Calculated properties

DFT (r2SCAN) gives orthorhombic Ta2Nb6Co intermetallic (Immm, no. 71) a V/N of 17.1 Å³ per atom.
DFT (r2SCAN) gives tetragonal ordered Sc0.2In0.8N (I4/m, no. 87) a V/N of 12.5 Å³ per atom.
DFT (PBEsol) gives orthorhombic ordered LaPdSi0.5Ge1.5 (Amm2, no. 38) a V/N of 20.2 Å³ per atom.
PET-OMat-S (machine-learned potential) predicts that orthorhombic V5Ir intermetallic (Cmmm, no. 65) has a V/N of 13.5 Å³ per atom.
As measured, MnB4 (C2/m) has a volume of 7.33 Å³/atom (diffraction). PET-OMat-S (machine-learned potential) predicts that orthorhombic manganese boride (MnB4) (Pnnm, no. 58) has a V/N of 7.2 Å³ per atom.
DFT (PBEsol) predicts that K2TiBrCl5 (I4mm) has a V/N of 26.6 Å³ per atom.
DFT (r2SCAN) gives Mn4Ir2Co4CuAuAl4 (I-42m) a V/N of 13.1 Å³ per atom.
r2SCAN+D3(BJ)-ATM gives tetragonal Ag3Cu2 intermetallic (P4/nmm, no. 129) a V/N of 14.8 Å³ per atom.
DFT (r2SCAN) predicts that Sc3Au2Ga4 (C2/m) has a V/N of 18.2 Å³ per atom.
DFT (PBEsol) predicts that tetragonal Sc4HfNi5 intermetallic (P4/mmm, no. 123) has a V/N of 15.4 Å³ per atom.
PET-MAD-S 1.6 (machine-learned potential) predicts that rhombohedral NaAcPo2 (R-3m, no. 166) has a V/N of 38.5 Å³ per atom.
Stillinger-Weber (force field) gives CdHg4Se2Te3 (Cm) a V/N of 31.5 Å³ per atom.